G0W0@r2SCAN, with spin-orbit coupling where it matters, averaged at 300 K, over all directions gives Sn2Sb2Te5 [P-3m1, #164] a mean hole mass by G0W0 of 0.325 mₑ.
r²SCAN gives Cu6Mn9O20 [Cm, #8] a mean screening shift of O 1s of 0.34 eV.
Experiment gives BiOF (P4/nmm) a volume of 14.66 Å³/atom (diffraction). r2SCAN+rVV10 gives zavaritskite (BiOF) [P4/nmm] a volume of 14.3 Å³/atom.
r²SCAN predicts that TaRuB [Pmma] has a volume of 12.1 Å³/atom.